GGA-PBEsol predicts that NiPtAl2 (I-4m2, #119) has a V/N of 13.1 Å^3/atom.
r2SCAN+rVV10 gives Mn2FeCo (Pmm2, #25) (pressure: 4 GPa) a density of states N(E) averaged over approximately EF ± 0.2 eV of 1.040 states/eV per atom and a Fermi velocity averaged over the Fermi surface of 2.962 10⁵ m/s.
r2SCAN meta-GGA gives Mn3Co4Ge (I4/mmm, #139) (+0.8% (100) biaxial strain) a density of states N(E) averaged over approximately EF ± 0.2 eV of 0.608 states/eV per atom, a spin polarization near EF of 78.24 %, a largest local magnetic moment (spin contribution) of 3.164 Bohr magnetons, an E(ε) − E(0) of 1.922 meV/atom and an avg. in-plane stress (+ = tension) of 3.184 GPa.
SCAN gives SnSi3CGe3 (Pmm2, #25) a V/N of 19.7 Å^3/atom.
r2SCAN+D4 gives In2Ga2PAs3 (R3m, #160) a V/N of 24.7 Å^3/atom.
HSE06 hybrid DFT gives InAlS2 (C2/m) (remark: without LO-TO splitting) a highest phonon wavenumber at q = 0 (without LO–TO splitting) of 537 cm^-1.
DFT-LDA predicts that Pd2AlGa (P4/mmm, #123) (remark: doubtful: it includes the strain energy of another functional's geometry) has a mixing enthalpy with respect to Pm-3m PdAl and Pm-3m PdGa of 6.013 meV/atom.
r2SCAN+D3(BJ)+SOC predicts that NbWSSe3 (P3m1) has a density of states N(E) averaged over approximately EF ± 0.2 eV of 0.496 states/eV per atom.
SCAN+rVV10 gives Li2GeSe3 (Cc, #9) (remark: doubtful) an average electron effective mass of 0.44 m0.
r2SCAN meta-GGA predicts that Rb2PdH6 (Fm-3m) (at 3 GPa) has a static dielectric constant κ of 4.8.
r2SCAN meta-GGA gives Li2CaCl2Br2 (Cmmm, #65) an enthalpy of formation of -2.17 eV atom⁻¹.
AM05 gives WRuIrRh (Pmmm, #47) an enthalpy of formation of -0.24 eV atom⁻¹.
r2SCAN meta-GGA predicts that PdNi2Ga (P4/mmm, #123) (under biaxial strain of +1.6% in the (110) plane, other dimensions fixed) has a net magnetization of 0.24 μ_B/atom.
GGA-PBEsol predicts that SrSi2-type barium disilicide (remark: without LO-TO splitting) has a highest phonon wavenumber at q = 0 (without LO–TO splitting) of 369 cm^-1. In the lab, BaSi2 (orthorhombic, Pnma) shows a highest zone-centre phonon of 486 cm⁻¹ (film, Raman microscopy).
PBEsol+SOC gives MnZnCl2 (C2/m) (on the lattice of MnHgCl2) a net magnetization of 0.00 μ_B/atom.
TM predicts that TaPt2 (Immm, #71) (+3.6% shear deformation between [100] and [010]) has a density of states N(E) averaged over approximately EF ± 0.2 eV of 0.513 states/eV per atom, a Fermi velocity averaged over the Fermi surface of 6.144 10⁵ m/s, an E(ε) − E(0) of 10.69 meV/atom and a tangential stress of 6.098 GPa.
DFT-LDA predicts that Al4P2AsSb (P-42m, #111) has an average electron effective mass of 0.21 m0.
DFT-LDA predicts that Au2InZn3 (P-4m2) (remark: doubtful) has a density of states N(E) averaged over approximately EF ± 0.2 eV of 0.305 states/eV per atom.
HSE03 gives PtRh2Cd (Cmmm, #65) a V/N of 15.2 Å^3/atom.
GGA-PBEsol predicts that AgAu2SF2 (Immm, #71) has a computed bandgap energy of 0.00 eV.
PBEsol on HSE06 bands + SOC gives TiSiC2 (P-4m2, #115) a μp (∥ stress, 300 K) of 119.7 cm²/Vs and a mean transverse hole mobility μh (⊥ loading axis, T = 300 K) of 233.0 cm²/Vs.
GGA-PBEsol predicts that V2PdAgS4 (P-3m1, #164) has a density of states N(E) averaged over approximately EF ± 0.2 eV of 0.374 states/eV per atom, a VRH shear modulus G of 49.99 GPa, an E_VRH of 131.2 GPa, a C11 of 177.6 GPa, a C12 of 50.28 GPa and a C13 of 67.00 GPa.
PET-OMat-S (machine-learned potential) predicts that CaPtTe (I41md, #109) has a V/N of 25.5 Å^3/atom.
GFN1-xTB (tight binding) predicts that rock salt lead(II) telluride (Fm-3m, #225) (uniaxial strain ε = +3.6% along [111]) has an E(ε) − E(0) of 4.921 meV/atom and a stress along the uniaxial loading direction (positive for tension) of 1.455 GPa.
HSE06 hybrid DFT predicts that Hf2MoAu (Fm-3m, #225) has a V/N of 18.6 Å^3/atom.
MACE-MPA-0 (machine-learned potential) predicts that Ti4GaC2S (P-6m2, #187) has an enthalpy of formation of -1.03 eV atom⁻¹.
rMS-RPBEl predicts that LiYPtSn (F-43m, #216) has an average electron effective mass of 1.08 m0.
r2SCAN meta-GGA predicts that NbCo2Sn (Fm-3m) has an enthalpy of formation of -0.15 eV atom⁻¹.
r2SCAN meta-GGA gives MgCdZn3Se5 (Imm2) a lowest zone-center optical phonon frequency (negative if imaginary) of 39.37 cm^-1, an isotropic average of the lattice thermal conductivity tensor at 300 K of 7.106 W m⁻¹ K⁻¹ and an orientation-averaged phonon thermal conductivity at 300 K for isotopically pure material of 7.381 W m⁻¹ K⁻¹.
r2SCAN meta-GGA predicts that NbAuLi (Cmme) (at 12 GPa) has a V/N of 14.5 Å^3/atom.
DFT-LDA gives Ni3SnN (Pm-3m, #221) (+3% (111) biaxial strain) a computed bandgap energy of 0.00 eV.
PET-OMAD-S (machine-learned potential) gives cotunnite-type strontium hydride a bulk modulus of 39 GPa. When SrH2 (P63/mmc) is measured, the bulk modulus is 42.4 GPa (extrapolated to zero pressure from above about 7 GPa, at room temperature, by x-ray diffraction under compression, on a powder).